{"formula": "SiGeO₄", "sg": "P-42₁m", "case": "(100)-oriented surface, 6.5 Å thick", "xc": "GGA-PBE", "CBM depth below vacuum [eV]": 5.59}
{"formula": "Ga₃InAs₄", "sg": "Cm", "case": "(010)-oriented surface, 6.2 Å thick", "measured": "In0.25Ga0.75As (alloy, F-43m): band gap 1.18 eV (film, strained on GaAs, optical measurement)", "xc": "GGA-PBEsol", "calculated E_gap [eV]": 0.93}
{"formula": "aluminum selenide", "sg": "R3", "case": "neutral Se vacancy defect (site 3 of 4), 40-atom simulation cell", "xc": "PBE0@PBE", "calculated energy gap between occupied and unoccupied states [eV]": 2.316}
{"formula": "matteuccite (NaH₃SO₅)", "measured": "a = 7.799, b = 7.79, c = 8.23 Å (on the paper's own axes), density 2.117 g/cm³ (matteuccite, synthetic)", "xc": "r²SCAN", "length of lattice vector a [Å]": 7.777, "unit-cell edge length b [Å]": 7.725, "unit-cell edge length c [Å]": 7.970, "ρ_calc [g/cm3]": 2.153, "mean NN distance [Å]": 1.309, "angle β between the conventional lattice vectors a and c [°]": 117.2}
{"formula": "SnSiGe₂", "sg": "R3m", "case": "Ga-on-Sn substitution, substitution level 1/7", "xc": "r²SCAN", "remark": "doubtful: it includes the strain energy of another functional's geometry", "substitution energy [eV]": -0.24}
{"formula": "NbTiCN", "sg": "P4/mmm", "case": "neutral C vacancy defect, relative to the pure elements, supercell of 32 atoms", "xc": "GGA-PBE", "E_form [eV]": 0.27}
{"formula": "rhombohedral Bi", "sg": "R-3m", "case": "(11-20) surface, 11.4 Å film", "measured": "Bi (phase not stated): mean surface energy 0.521 J/m² (512 K, in vacuum or argon)", "xc": "GGA-PBEsol", "surface energy σ [J m-2]": 0.47}
{"formula": "PTaC₂", "case": "Sb-on-P substitution (4-fold site) in a sheet, substitution level 1/8", "xc": "RPBE", "average DOS within approximately ±0.4 eV of the Fermi level [states/eV per atom]": 0.281}
{"formula": "SnNaN", "sg": "P6₃mc", "case": "(11-20)-oriented surface, 5.0 Å thick", "xc": "LDA", "remark": "doubtful: it includes the strain energy of another functional's geometry", "surface energy σ [J m-2]": 1.03}
{"formula": "alpha-quartz BeF2", "sg": "P3121", "case": "(0001) surface, 7.0 Å film", "xc": "PBE0@PBE", "calculated E_gap [eV]": 10.24}
{"formula": "nickel selenide", "sg": "P4/nmm", "measured": "NiSe (phase not stated): formation enthalpy -14.1 kcal/mol (298 K)", "xc": "PET-OMat-S (machine-learned potential)", "remark": "doubtful: it includes the strain energy of another functional's geometry", "formation enthalpy [eV per atom]": -0.22}
{"formula": "orthorhombic cesium lead bromide", "sg": "Pnma", "case": "(010)-oriented surface, 9.1 Å thick", "xc": "GGA-PBEsol", "CBM depth below vacuum [eV]": 2.74}
{"formula": "MoSi2-type Au₂Al", "sg": "I4/mmm", "case": "(001)-oriented surface, 8.8 Å thick", "xc": "GGA-PBEsol", "remark": "doubtful", "average DOS within approximately ±0.2 eV of the Fermi level [states/eV per atom]": 0.316}
{"formula": "Zr₂HfCN₂", "sg": "P-3m1", "case": "Si-on-C substitution, substitution level 1/4", "xc": "r²SCAN", "length of lattice vector a [Å]": 3.305, "unit-cell edge length c [Å]": 8.094, "average distance from the dopant site to its 6 nearest neighbors [Å]": 2.455, "relative change in volume per atom [%]": 4.159}
{"formula": "SC16 aluminum arsenide", "case": "(001)-oriented surface, 3.5 Å thick", "measured": "bulk AlAs (F-43m): band gap 2.16 eV (298 K)", "xc": "GGA-PBEsol", "calculated E_gap [eV]": 1.82}
{"formula": "Ga₅AlN₆", "sg": "P31m", "case": "(10-10)-oriented surface, 14.4 Å thick", "xc": "GGA-PBE", "VBM depth below vacuum [eV]": 5.90}
{"formula": "L12 ZnPt₃", "sg": "Pm-3m", "case": "(111)-oriented surface, 8.9 Å thick", "xc": "optB88-vdW", "average DOS within approximately ±0.2 eV of the Fermi level [states/eV per atom]": 0.891}
{"formula": "chromium", "case": "film with its surfaces parallel to the (111) planes, approximately 7 Å thick, with V on the outermost Cr sites", "xc": "LDA", "calculated E_gap [eV]": 0.00}
{"formula": "anti-Ruddlesden-Popper Ca₄P₂O", "case": "(100)-oriented surface, 4.5 Å thick", "xc": "MACE-MPA-0 (machine-learned potential)", "surface energy σ [J m-2]": 0.71}
{"formula": "Li2Sr2CTe", "sg": "Pmn21", "case": "neutral Li vacancy (11-fold site), 24-atom cell, from the pure elements", "xc": "revPBE", "remark": "doubtful: it includes the strain energy of another functional's geometry", "E_form [eV]": 0.90}
{"formula": "WNb₂TaO₈", "sg": "P-1", "xc": "optB88-vdW", "calculated E_gap [eV]": 0.00}
{"formula": "CdZnHg₃SeTe₄", "sg": "Cm", "xc": "PET-OMat-S (machine-learned potential)", "formation enthalpy [eV per atom]": -0.29}
{"formula": "HgZnCs₄Cl₈", "sg": "Pm", "xc": "r²SCAN", "remark": "doubtful: it includes the strain energy of another functional's geometry", "mixing energy relative to Cs₂HgCl₄ and Cs₂ZnCl₄ in the P21 structure [meV/atom]": 0.553}
{"formula": "GaInSe₂", "sg": "R3m", "case": "Pb-on-In substitution, substitution level 1/7", "xc": "PBE+D3(BJ)", "remark": "doubtful", "total magnetic moment per cell [μB]": 0.478, "largest atomic spin magnetic moment [μB]": 0.083}
{"formula": "BaSeS", "sg": "Cc", "case": "(010)-oriented surface, 9.9 Å thick", "xc": "GGA-PBEsol", "remark": "doubtful: it includes the strain energy of another functional's geometry", "surface energy σ [J m-2]": 0.55}
{"formula": "indium antimonide", "sg": "P3m1", "case": "Al-on-In substitution, substitution level 1/18", "xc": "PET-OMat-S (machine-learned potential)", "substitution energy [eV]": 0.01}
{"formula": "WMg", "sg": "Cmmm", "case": "(100)-oriented surface, 11.8 Å thick", "xc": "GGA-PBEsol", "remark": "doubtful: it includes the strain energy of another functional's geometry", "surface energy σ [J m-2]": 1.98}
{"formula": "SnPb₂I₆", "sg": "P-3m1", "case": "neutral Sn vacancy defect, 36-atom simulation cell", "xc": "PBE+D3(BJ)", "average outward relaxation of the first-neighbor shell around the defect [Å]": -0.052, "maximum host-atom displacement Δr_max [Å]": 0.164}
{"formula": "indium monoselenide", "sg": "Pnnm", "measured": "InSe (hexagonal layered): smallest direct gap 1.4 eV", "xc": "HSE06@PBE", "calculated lowest direct band-gap energy E_dir [eV]": 1.675}
{"formula": "Rh₂Ru₅", "sg": "C2/m", "case": "(100)-oriented surface, 4.4 Å thick", "xc": "r²SCAN", "surface energy σ [J m-2]": 2.81}
{"formula": "aluminum diboride", "sg": "P6/mmm", "case": "(11-20)-oriented surface, 10.5 Å thick", "xc": "rSCAN", "remark": "doubtful: it includes the strain energy of another functional's geometry", "surface energy σ [J m-2]": 2.14}
{"formula": "Ca₂I₃Br", "sg": "C2/m", "xc": "PET-OMat-S (machine-learned potential)", "bulk modulus B0 [GPa]": 15}